Calculated properties

HSE06 hybrid DFT gives MgAg$_2$GeTe$_4$ [No. 31] a calculated E$_g$ of 0.9 eV.

HSE06 hybrid DFT gives InTlCs$_2$Sb$_2$ [No. 15] a calculated E$_g$ of 0.2 eV.

HSE06 hybrid DFT gives IrCuO$_2$ [No. 166] a calculated E$_g$ of 2.5 eV.

r²SCAN+rVV10 predicts that Be$_9$Sb$_2$SiTe$_8$ [No. 115] has a calculated E$_g$ of 1.4 eV.

DD-r²SCANH with spin-orbit coupling gives Ca$_4$SbBr$_5$ [No. 141] a calculated E$_g$ of 3.5 eV.

HSE06 hybrid DFT predicts that MoVNb$_2$Se$_6$ [No. 182] has a calculated E$_g$ of 0.9 eV.

HSE06 hybrid DFT predicts that cubic Sm$_2$O$_3$ (remark: 4f levels left out) has a calculated E$_g$ of 5.3 eV. When it is measured, the band gap is 5.0 eV (cubic).

HSE06 hybrid DFT predicts that Sc$_2$AgLiS$_4$ [No. 74] has a calculated E$_g$ of 2.0 eV.

r2SCAN meta-GGA predicts that CaB$_2$C$_4$ [No. 40] has a calculated E$_g$ of 0.2 eV.

HSE06 hybrid DFT predicts that BiCs$_3$ [No. 225] has a calculated E$_g$ of 1.0 eV. As measured, it has a band gap of 0.55 eV (β).

r2SCAN meta-GGA predicts that HfTiO4 [P21] has a calculated E$_g$ of 3.0 eV. Measurements on HfTiO4 (orthorhombic, Pbcn) find an optical gap of 3.42 eV (nanostructure, nanocrystalline sputtered film, allowed indirect transition, optical transmission).

HSE06 hybrid DFT gives Ba3MgTe2S3 [P63/mcm] a calculated E$_g$ of 0.0 eV.

r²SCANh gives Li3Ta3OS2F12 [P4/n] a calculated E$_g$ of 4.5 eV.

r2SCAN meta-GGA predicts that AlIn$_2$AgO$_5$ [No. 187] has a calculated E$_g$ of 1.4 eV.

HSE06 hybrid DFT predicts that NbTaNa$_2$O$_4$ [No. 51] has a calculated E$_g$ of 2.3 eV.

HSE06 hybrid DFT predicts that Nb$_2$CaO$_4$ [No. 57] has a calculated E$_g$ of 2.2 eV.

r2SCAN meta-GGA predicts that BeGeP2 [Pmc21] has a calculated E$_g$ of 0.7 eV.

r²SCAN+rVV10 predicts that KBa$_2$SnBiH$_2$(CN$_2$) [No. 156] has a calculated E$_g$ of 1.2 eV.

HSE06 hybrid DFT gives CuAg$_2$AsS$_4$ [No. 7] a calculated E$_g$ of 1.5 eV.

HSE06 hybrid DFT predicts that HfPr$_3$As$_2$F$_7$ [No. 160] (remark: 4f levels left out) has a calculated E$_g$ of 0.5 eV.

HSE06+D3 gives SnBaSeS$_2$ [No. 62] a calculated E$_g$ of 1.4 eV.

r²SCAN+rVV10 predicts that W$_2$SiS$_6$ [No. 39] has a calculated E$_g$ of 1.8 eV.

DD-r²SCANH with spin-orbit coupling predicts that alpha-Bi$_2$O$_5$Se has a calculated E$_g$ of 4.4 eV.

HSE06+D3 gives Cd$_2$Mg$_4$Ba$_3$As$_6$ [No. 139] a calculated E$_g$ of 1.0 eV.

HSE06 hybrid DFT predicts that Ga$_2$La$_3$Li$_2$Ge$_3$O$_5$ [No. 166] has a calculated E$_g$ of 0.0 eV.

HSE06 hybrid DFT gives PdFeCa$_2$H$_6$ [No. 123] a calculated E$_g$ of 0.0 eV.

HSE06 hybrid DFT gives CaTaNbO4 [Pmc21] a calculated E$_g$ of 2.2 eV.

DFT (PBEsol) gives CoGe [No. 189] a calculated E$_g$ of 0.0 eV. In the lab, CoGe (P213) shows a band gap of 0 eV (metallic, no gap).

an optimally tuned hybrid with spin-orbit coupling predicts that Cs$_4$Te$_3$SeS$_2$ [No. 1] has a calculated E$_g$ of 2.1 eV.

HSE06 hybrid DFT gives Ta$_5$Bi$_3$K$_8$O$_{24}$ [No. 221] a calculated E$_g$ of 2.2 eV.

HSE06 hybrid DFT gives NaTaSi2N4 [P63/mmc] a calculated E$_g$ of 0.0 eV.

r²SCANh gives NaAsP2S6 [No. 1] a calculated E$_g$ of 2.6 eV.